{"compound": "YCuO3", "space_group": "Pnma, no. 62", "method": "PBEsol", "V/N [Å³ per atom]": 11.1}
{"compound": "ThZn4", "space_group": "I4/mmm, no. 139", "method": "PET-OMat-S (machine-learned potential)", "V/N [Å³ per atom]": 19.0, "lab value": "volume = 18.91 Å³/atom (diffraction)"}
{"compound": "Ba6SbAsCl2Br4", "space_group": "I4/mmm, no. 139", "method": "LDA", "V/N [Å³ per atom]": 38.6}
{"compound": "BaAu3Bi3", "space_group": "P63/m", "method": "PET-MAD-S 1.6 (machine-learned potential)", "V/N [Å³ per atom]": 28.7}